As measured, HfO2 (P21/c) has a volume of 11.53 Å³/atom (diffraction).
Task: estimate the r2SCAN+rVV10 result for HfO2 (P-3m1).
Answer: atomic volume 13.5 Å^3/atom